Computed values

1. Ga₂GeSiO₇ (Cm): HSE06 calculated energy band gap 4.75 eV
2. clausthalite (PbSe): HSE06 calculated energy band gap 0.73 eV; vs experimental value: band gap 0.28 eV (direct)
3. NaSbTe₂ (R3̄m), +3.6% strain along [0001], no Poisson relaxation: LDA calculated energy band gap 0.68 eV; vs experimental value: unstrained NaSbTe2 (alloy, Fm-3m): band gap 0.47 eV
4. In₄AlPAs₄ (Cm), -1% (010) biaxial strain: r2SCAN calculated energy band gap 0.76 eV
5. AlB₅N₄P₂ (P3m1): PBE+D3 calculated energy band gap 0.00 eV
6. Bi₂O₃ (P3̄m1), P = 3 GPa: HSE06@PBE calculated energy band gap 2.05 eV; vs experimental value: Bi2O3 (α, monoclinic, P21/c) at ambient pressure: band gap 2.8 eV
7. HfWS₂Se₂, ultrathin sheet: PBE calculated energy band gap 0.00 eV
8. Ge₂Si₃ (Cm), P = 3 GPa: PBEsol calculated energy band gap 0.37 eV
9. ZnHgSSe (P3m1), P = 0.5 GPa: HSE06@PBE calculated energy band gap 1.21 eV
10. HgCd₃S₂Se₂ (P3m1): PBE calculated energy band gap 0.26 eV
11. KHAs2O6 (P21/c): HSE06@PBE calculated energy band gap 4.57 eV
12. γ-Si₃N₄: HSE06@PBE calculated energy band gap 4.70 eV; vs experimental value: band gap 4.8 eV (cubic spinel, powder, soft X-ray absorption and emission spectroscopy)
13. BaSrPb2O6 (Imm2), +4.5% shear strain between [100] and [010]: PBE0@PBE calculated energy band gap 1.51 eV
14. Ti2Si3C5 (P3m1), +2.4% uniaxial strain along [1-100], other dimensions held: HSE03 calculated energy band gap 1.49 eV
15. KLaHf2O6 (Pmm2): HSE06 calculated energy band gap 5.16 eV
16. SiC (P6₃/mmc): HSE06@PBE calculated energy band gap 1.41 eV; vs experimental value: SiC (4H, P63mc): band gap 3.26 eV (below 5 K)
17. Ag5InPO6 (P312), on the lattice of Ag5InAsO6: PBEsol calculated energy band gap 0.00 eV
18. MgInAlO₄ (R3m), under uniaxial strain of +1% in the [11̄00] direction: PBE calculated energy band gap 2.64 eV
19. MgZn3O4 (Amm2): HSE06@PBE calculated energy band gap 2.98 eV; vs experimental value: Mg0.25Zn0.75O (alloy, wurtzite, P63mc): band gap 3.8 eV (film, 300 K, optical absorption)
20. cubic BaZrO₃, under uniaxial strain of +2.4% in the [111] direction: GLLB-SC calculated energy band gap 6.05 eV; vs experimental value: unstrained BaZrO3 (cubic perovskite, Pm-3m): band gap 5.3 eV
21. BaGa2H2 (P-3m1), +1.5% uniaxial strain along [0001]: r2SCAN calculated energy band gap 0.00 eV
22. In₄As₃Sb (Cm): PBEsol calculated energy band gap 0.00 eV
23. InGaO₃ (R32), -1.5% (112̄0) biaxial strain: PW91 calculated energy band gap 1.48 eV; vs experimental value: unstrained InGaO3 (β-Ga2O3 type, C2/m): band gap 3.3 eV (approximate)
24. AlB₆N₆As (Fmm2): GFN1-xTB (tight binding) calculated energy band gap 0.00 eV